Calculated properties

At the r2SCAN's bands fitted to HSE06's (with spin-orbit coupling) level, MgSn(BO3)2 (R-3) shows a HSE06 band gap of the underlying bands, including spin–orbit coupling of 5.92 eV. According to DD-r2SCANH with spin-orbit coupling, RbLiCdTe2 (I-4m2) has a DD-r2SCANH minimum direct gap minus fundamental gap of 0.00 eV. According to Boltzmann equation in r2SCAN+rVV10, with C's mass set to 72.6, Al<sub>2</sub>CS (P-3m1, trigonal) (temperature: 300, mass of: C, mass: 72.6) has a relative coherence contribution to the lattice thermal conductivity at 300 K (BTE, r2SCAN, one element's mass changed) of 0.18 %, a four-phonon scattering fraction for heat-carrying modes at 300 K from the Boltzmann transport equation with r2SCAN and an altered atomic mass for one element of 2.5 %, a κ-weighted median phonon MFP at 300 K with mass substitution on one element (Boltzmann transport, r2SCAN meta-GGA) of 237.9 nm, an a-axis lattice thermal conductivity κ<sub>lat</sub> at 300 K with mass substitution on one element (r2SCAN, phonon BTE) of 69.40 W m-1 K-1, a κ<sub>l</sub>,b (300 K, BTE, r2SCAN, mass substitution on one element) of 69.40 W m-1 K-1 and a c-axis lattice thermal conductivity at 300 K from the Boltzmann transport equation in r2SCAN with the atomic mass of one element altered of 3.23 W m-1 K-1. According to AMSET without the carriers' screening of phonons (r2SCAN's bands fitted to HSE06's, with spin-orbit coupling), Ga<sub>4</sub>GeSb<sub>2</sub>Te (I-42m, tetragonal) (temperature: 600, bands: hse06, carriers: holes, doping: 19) has a peak thermoelectric power factor (PF) for holes calculated with AMSET at 600 K of 38.4 μW/(cm K²), a (S²σ)_max for hole doping along the highest-PF axis (AMSET, T = 600 K) of 39.3 μW/(cm K²), a p-type power factor anisotropy at 600 K (AMSET, best-axis peak over worst-axis value at the same doping) of 1.1 and a maximum p-type thermoelectric figure of merit at 600 K (assumed κ<sub>L</sub>) of 1.12. At the HSE06 level, CaGe(BO<sub>3</sub>)<sub>2</sub> (R-3, rhombohedral) shows a κ<sub>ph</sub>(300 K) along a from HSE06 Boltzmann transport calculations of 15.04 W m-1 K-1, a HSE06 phonon thermal conductivity in the b direction at 300 K from Boltzmann transport theory of 15.04 W m-1 K-1, a BTE-predicted c-direction phonon thermal conductivity κ<sub>ph</sub> at 300 K in HSE06 of 8.22 W m-1 K-1, a phonon MFP at 50% of cumulative κ<sub>L</sub> at 300 K from the HSE06 Boltzmann transport equation of 47.6 nm, a mean lattice contribution to the thermal conductivity at 300 K with all elements monoisotopic (Boltzmann equation, HSE06) of 13.06 W m-1 K-1 and a proportion of heat-carrying phonon scattering due to 4-phonon interactions at 300 K (Peierls-Boltzmann equation, HSE06 hybrid functional) of 3.7 %. At the r2SCAN level, HgCdSeS (I212121) shows a crystal density of 6.43 g cm⁻³, an energy above the convex hull of competing phases of 33 meV atom⁻¹ and an energy of cohesion of 2.26 eV per atom. According to r2SCAN, Rb<sub>2</sub>Ta<sub>15</sub>O<sub>32</sub> (R-3, rhombohedral) has a ΔE<sub>f</sub> of -2.92 eV per atom. According to Boltzmann equation in the hybrid HSE06, In<sub>5</sub>PbSb<sub>3</sub>Te (P1, triclinic) (temperature: 300) has a mean ratio of phonon linewidth to phonon frequency at 300 K from the Boltzmann equation with HSE06 force constants of 1.35 % and a relative coherence contribution to the lattice thermal conductivity at 300 K (BTE, HSE06) of 1.92 %. According to r2SCAN, La<sub>6</sub>Ga<sub>11</sub>NbO<sub>28</sub> (C2, monoclinic) has a modulus of elasticity in shear of 42 GPa and an E-modulus of 115 GPa. In experiments on InSe (phase not stated), the band gap is 1.25 eV. According to HSE06, indium(II) selenide (Pnnm, orthorhombic) has a calculated VBM–CBM gap of 1.23 eV. Experiment gives YVO4 (I41/amd) a volume of 13.28 Å³/atom (diffraction). According to PBE0, YVO4 (I41/amd) has a volume of 13.2 A^3/atom. According to Boltzmann equation in r2SCAN, CdIn<sub>2</sub>GeN<sub>4</sub> (I-42m, tetragonal) has a coherence fraction κ<sub>C</sub>/(κ<sub>P</sub> + κ<sub>C</sub>) at 300 K from r2SCAN BTE calculations of 0.33 %, a max-to-min anisotropy ratio of the phonon thermal conductivity at 300 K from r²SCAN BTE calculations of 1.12, a minimum over directions of the lattice thermal conductivity κ<sub>l</sub> at 300 K from r2SCAN Boltzmann transport of 33.22 W m-1 K-1, an average frequency-normalised phonon linewidth at 300 K (Boltzmann transport, r2SCAN) of 0.54 % and an average κ<sub>L</sub> at 300 K (BTE, r2SCAN) of 35.93 W m-1 K-1. At the rev-vdW-DF2 level, SrSbO<sub>2</sub>Cl (Cmcm, orthorhombic) shows a net magnetic moment μ of 0.00 μB/atom. At the r2SCAN level, HfTi<sub>2</sub>C<sub>3</sub> (Immm, orthorhombic) (spin polarization neglected) shows a crystal density of 7.83 g cm⁻³, an energy of cohesion of 7.40 eV per atom and an electronic DOS g(E<sub>F</sub>) of 0.13 per eV per atom. In experiments on Li2CdGeS4 (Pmn21), the volume is 21.10 Å³/atom (296 K, diffraction). According to r2SCANh, Li<sub>2</sub>CdGeS<sub>4</sub> (Pmn2<sub>1</sub>, orthorhombic) has a volume of 21.2 A^3/atom. At the r2SCAN level, Ag<sub>2</sub>InGaTe<sub>4</sub> (I-4, tetragonal) shows a modulus of elasticity in shear of 16 GPa and an E-modulus of 42 GPa. At the r2SCAN level, stannite-type CuZn<sub>2</sub>GaS<sub>4</sub> shows a crystal density of 4.27 g cm⁻³, an energy above the convex hull of competing phases of 3 meV atom⁻¹ and an energy of cohesion of 3.52 eV per atom. At the r2SCAN level, normal spinel cobalt gallate shows a modulus of elasticity in shear of 80 GPa and an E-modulus of 212 GPa. According to r2SCAN with the gap of HSE06, with independent particles, Ca2MgWO6 (P21/c) has a n<sub>max</sub> at 450 nm of 2.16. According to HSE06, Na<sub>2</sub>Cu<sub>2</sub>HfS<sub>4</sub> (C2/m, monoclinic) has a calculated VBM–CBM gap of 1.06 eV. At the PBEsol level, SmNiTl (P-62m, hexagonal) shows a volume of 20.5 A^3/atom. According to HSE06, K<sub>2</sub>BaSnTe<sub>4</sub> (I-42m, tetragonal) has a net magnetic moment μ of 0.00 μB/atom. At the r2SCAN level, Pt<sub>2</sub>Ge (I4/mmm, tetragonal) shows a modulus of elasticity in shear of 57 GPa and an E-modulus of 155 GPa. At the r2SCAN+rVV10 level, CaGa<sub>6</sub>Te<sub>10</sub> (C2, monoclinic) shows a ΔE<sub>f</sub> of -0.57 eV per atom.